{"formula": "hexagonal diamond Si", "sg": "P63/mmc", "case": "-2.25% biaxial strain in the (0001) plane, other dimensions held", "xc": "PBEsol", "remark": "without LO-TO splitting", "top optical phonon [cm⁻¹]": 528, "experiment": "unstrained Si (4-layer polytype, P63/mmc): highest zone-centre phonon = 516 cm⁻¹ (powder, Raman at room temperature)"}
{"formula": "PtS2 (platinum disulfide)", "case": "2D sheet", "xc": "rSCAN", "calculated band gap [eV]": 2.03}
{"formula": "RuCo5", "sg": "Amm2", "case": "-3% biaxial strain in the (100) plane", "xc": "PBEsol", "longest distance from Co to its first shell of neighbours [Å]": 2.486, "strain normal to the (100) plane [%]": 1.763}
{"formula": "Sc7Cl10", "sg": "C2/m", "case": "-1.5% biaxial strain in the (001) plane", "xc": "LDA", "density of states within about 0.4 eV of the Fermi level [states/eV per atom]": 0.589}
{"formula": "tetragonal BiOBr", "sg": "P4/nmm", "case": "-0.75% uniaxial strain along [100]", "xc": "LDA", "calculated smallest direct gap [eV]": 2.244, "experiment": "unstrained BiOBr (P4/nmm): smallest direct gap = 3.0 eV (293 K, optical absorption)"}
{"formula": "β-lithium gallate", "xc": "SevenNet-0+D3(BJ) (machine-learned potential)", "shear modulus (Hill average) [GPa]": 41.03, "Young's modulus (Hill average) [GPa]": 106.8, "Poisson's ratio (Hill average)": 0.301, "longitudinal speed of sound in a polycrystal [km/s]": 5.892, "transverse speed of sound in a polycrystal [km/s]": 3.144, "elastic Debye temperature [K]": 472.1, "experiment": "transverse speed of sound = 3500 m/s, or 3.5 km/s (orthorhombic, class 2mm, piezoelectrically stiffened shear mode v4D)"}
{"formula": "rock-salt hafnium nitride", "xc": "PBE", "density of states within about 0.2 eV of the Fermi level [states/eV per atom]": 0.315, "mean Fermi velocity [10⁵ m/s]": 10.55, "shear modulus (Hill average) [GPa]": 162.2, "Young's modulus (Hill average) [GPa]": 405.5, "elastic constant C11 [GPa]": 584.3, "elastic constant C12 [GPa]": 113.3, "experiment": "shear modulus = 202 GPa (cubic), Young's modulus = 530 GPa (fcc), C11 = 679 GPa (rock salt), C12 = 119 GPa (rock salt)"}
{"formula": "KCuNiF5", "sg": "Imma", "xc": "PBE+U", "largest spin moment on one atom [μB]": 1.820}
{"formula": "CsH2PO4 (cesium dihydrogen phosphate)", "sg": "P21, #4", "case": "(001) plane strained biaxially by -0.8%", "xc": "r²SCAN", "energy relative to the unstrained cell [meV/atom]": 0.367, "mean in-plane stress, positive in tension [GPa]": -0.521}
{"formula": "hexagonal lithium zinc antimonide", "sg": "P63mc, #186", "xc": "r²SCAN", "remark": "doubtful", "mean electron mass [electron masses]": 0.14}
{"formula": "ordered Al0.5Ga0.5P", "sg": "P3m1, #156", "case": "(0001) plane strained biaxially by +1%", "xc": "GFN1-xTB (tight binding)", "energy relative to the unstrained cell [meV/atom]": 2.117, "mean in-plane stress, positive in tension [GPa]": 1.519}
{"formula": "Al3B5N8", "sg": "Imm2", "xc": "PBE+D3(BJ)", "volume [Å³ per atom]": 10.4}
{"formula": "Bi2NiS2Te2", "case": "2D sheet", "xc": "PW91", "remark": "doubtful", "ionization potential [eV]": 4.75}
{"formula": "La2ScO2", "sg": "I4/mmm", "xc": "WC", "remark": "doubtful: a missing or small moment may come from starting with too little spin, or none", "density of states within about 0.2 eV of the Fermi level [states/eV per atom]": 1.716}
{"formula": "antiperovskite tetramanganese nitride", "sg": "Pm-3m, #221", "xc": "PBE", "remark": "doubtful", "density [g/cm³]": 7.402, "mean distance to the nearest neighbour [Å]": 2.027, "lattice constant a [Å]": 3.743, "mean distance from the Mn site to its first shell of neighbours [Å]": 2.388, "experiment": "density = 6.76 g/cm³ (X-ray), a = 3.857 Å (298 K)"}
{"formula": "Pb2Au3Ag3", "sg": "R3m, #160", "xc": "PET-OMat-S (machine-learned potential)", "elastic constant C11 [GPa]": 85.66, "elastic constant C12 [GPa]": 70.62, "elastic constant C13 [GPa]": 60.98, "elastic constant C33 [GPa]": 94.97, "elastic constant C44 [GPa]": 2.55}
{"formula": "Al2CuRh", "sg": "P2/m, #10", "xc": "PBEsol", "density of states within about 0.2 eV of the Fermi level [states/eV per atom]": 0.337, "mean Fermi velocity [10⁵ m/s]": 6.943}
{"formula": "WVSb2", "sg": "P-3m1, #164", "xc": "PBE", "mean Fermi velocity [10⁵ m/s]": 2.776, "spin polarisation near the Fermi level [%]": -36.51, "largest spin moment on one atom [μB]": 1.622}
{"formula": "Ni6TaHf", "sg": "P-6m2, #187", "xc": "PBEsol", "calculated band gap [eV]": 0.00}
{"formula": "Ni7IrGe2Si6", "sg": "Pm, #6", "xc": "PET-OMat-S (machine-learned potential)", "energy of formation [eV per atom]": -0.45}
{"formula": "V2MoNbO8", "sg": "Pmmm, #47", "xc": "WC", "density of states within about 0.4 eV of the Fermi level [states/eV per atom]": 0.556, "spin polarisation near the Fermi level [%]": 51.56, "largest spin moment on one atom [μB]": 1.457}
{"formula": "ordered Ti0.75Zr0.25O2", "sg": "Pmm2, #25", "xc": "r²SCAN+rVV10", "calculated band gap [eV]": 3.20}
{"formula": "Co2MoTiSi2", "sg": "Pmc21, #26", "case": "at a pressure of 8 GPa", "xc": "PET-OMat-S+D3(BJ) (machine-learned potential)", "volume [Å³ per atom]": 11.9}
{"formula": "ordered W0.375Mo0.625", "sg": "Cmm2, #35", "case": "[100] axis strained uniaxially by +3.6%", "xc": "PET-OMat-S (machine-learned potential)", "volume [Å³ per atom]": 16.2}
{"formula": "YSi2 (yttrium disilicide)", "sg": "P6/mmm, #191", "case": "(0001) plane strained biaxially by +3%", "xc": "PBEsol", "lattice constant a [Å]": 4.192, "lattice constant c [Å]": 3.807, "density [g/cm³]": 4.159, "mean distance to the nearest neighbour [Å]": 2.640, "shortest distance from Y to its first shell of neighbours [Å]": 3.079, "longest distance from Y to its first shell of neighbours [Å]": 3.079, "experiment": "unstrained YSi2 (P6/mmm): a = 3.85, c = 4.14 Å (diffraction); unstrained YSi2 (hexagonal, P6/mmm): density = 4.265 g/cm³ (X-ray)"}
{"formula": "VSSe", "sg": "P-6m2, #187", "case": "(0001) plane strained biaxially by +2%", "xc": "LDA (VWN)", "net moment [μB per atom]": 0.15}
{"formula": "rock-salt hafnium carbide", "sg": "Fm-3m, #225", "case": "[001] axis strained uniaxially by -1%", "xc": "PBE", "density of states within about 0.2 eV of the Fermi level [states/eV per atom]": 0.141, "energy relative to the unstrained cell [meV/atom]": 1.943, "uniaxial stress, positive in tension [GPa]": -5.006}
{"formula": "ordered In0.75Ga0.25Te0.375Se0.625", "sg": "Pm, #6", "xc": "PBE", "remark": "doubtful: it includes the strain energy of another functional's geometry", "energy of formation [eV per atom]": -0.43}
{"formula": "NbZrHf2O8", "sg": "P-4m2, #115", "case": "(110) plane strained biaxially by +1%, remaining dimensions unchanged", "xc": "PET-OMAD-S (machine-learned potential)", "energy relative to the unstrained cell [meV/atom]": 3.146, "mean in-plane stress, positive in tension [GPa]": 4.515}
{"formula": "Ta2O5 (tantalum pentoxide)", "sg": "Cmmm, #65", "xc": "PBE+D3(BJ)", "volume [Å³ per atom]": 14.0, "experiment": "Ta2O5 (Pmmm): volume = 12.73 Å³/atom (diffraction)"}
{"formula": "Zn3CaO4", "sg": "C2/m, #12", "xc": "rigid-ion Morse (force field)", "shear modulus (Hill average) [GPa]": 67.38, "Young's modulus (Hill average) [GPa]": 171.7, "Poisson's ratio (Hill average)": 0.274, "longitudinal speed of sound in a polycrystal [km/s]": 5.994, "transverse speed of sound in a polycrystal [km/s]": 3.343, "elastic Debye temperature [K]": 508.7}
{"formula": "PtSnTe4", "sg": "P2/m, #10", "case": "(010) plane strained biaxially by -2%", "xc": "rev-vdW-DF2", "longest distance from Sn to its first shell of neighbours [Å]": 3.006, "strain normal to the (010) plane [%]": 1.341}